orthorhombic WSiGe (Cmmm), As atom occupying a Si lattice site, 1 in 12 | DFT (LDA) | ΔE_sub: 0.96 eV
trigonal InGa2PSb2 (P3m1), neutral missing Ga atom (next to 3 P and 1 Sb), 24-atom cell, from the pure elements | PET-MAD-S 1.6 (machine-learned potential) | energy of formation: 1.80 eV
rhombohedral PdNi (R-3m) | PW91 | net magnetic moment μ: 0.54 μB per atom
tetragonal SnTe2 (I4_1/amd), neutral interstitial Cu, 24-atom cell, Sn-rich | DFT-r2SCAN | energy of formation: -0.22 eV
monoclinic HfZrTi2O8 (Cm), neutral missing O atom (site 2 of 8), 36-atom cell | DFT-r2SCAN | mean outward relaxation of the nearest neighbours around the defect: 0.007 Å | maximum displacement of a host atom from its unrelaxed position: 0.134 Å
B1 AlN, (001) surface plane, 10.1 Å film | DFT-r2SCAN | E_vac − E_VBM: 4.95 eV [measured: AlN (P63mc): ionisation energy 9.5 eV (air-exposed epitaxial film, unchanged after sputter and anneal, synchrotron ARUPS)]
rock salt TiN, (110) surface plane, 7.4 Å film | DFT-PBEsol | vacuum work function: 3.12 eV [measured: TiN (Fm-3m): work function 4.7 eV]
trigonal Ga2NP (P3m1), C atom occupying a P lattice site, 1 in 9 | DFT-PBEsol | length of lattice vector a: 3.457 Å | unit-cell parameter c: 5.795 Å | average nearest-neighbor distance at the 4-coordinate dopant site: 1.968 Å | change in average atomic volume: -3.366 %
Cu5NiO8 (R-3m) | DFT-PBEsol | density of electronic states g(E) within roughly 0.4 eV on either side of the Fermi level: 0.772 states/eV per atom | electron spin polarization in an energy window around EF: 9.00 % | maximum spin magnetic moment on a single atom: 0.430 Bohr magnetons | enthalpy of mixing ΔH_mix from the Fd-3m end members Ni3O4 and Cu3O4: -37.88 meV atom⁻¹
rhombohedral NaH6Al3Se2O14 (R-3m), neutral missing O atom (2-fold site), 26-atom cell | HSE06@PBE | calculated widest gap in the density of states around EF: 5.179 eV | calculated occupied-unoccupied gap: 5.179 eV
rhombohedral LiInO2 (R-3m), (11-20) surface plane, 6.4 Å film | DFT-PBEsol | E_vac − E_VBM: 5.60 eV
rhombohedral GeSb2Te4 (R-3m), Bi atom occupying a Ge lattice site, 1 in 4 | DFT-r2SCAN | ΔE_sub: -0.54 eV
rhombohedral perovskite LaAlO3 | DFT-PBE | calculated bandgap energy: 4.04 eV [measured: band gap 5.6 eV (single crystal, optical measurement)]
In3Al2P4Sb (Cm) | DFT-PBEsol | formation enthalpy: -0.26 eV per atom
rhombohedral ordered Sn0.25Ge0.75 (R3m), (11-20) surface plane, 10.6 Å film, hydrogen-capped | DFT-PBE | centre-to-centre vertical distance between the film's highest and lowest atoms other than hydrogen: 8.641 Å | smallest separation between two non-hydrogen atoms: 2.477 Å
Li6TeO6 (R-3), (10-11) surface, 15.0 Å film | HSE06@PBE | calculated bandgap energy: 4.36 eV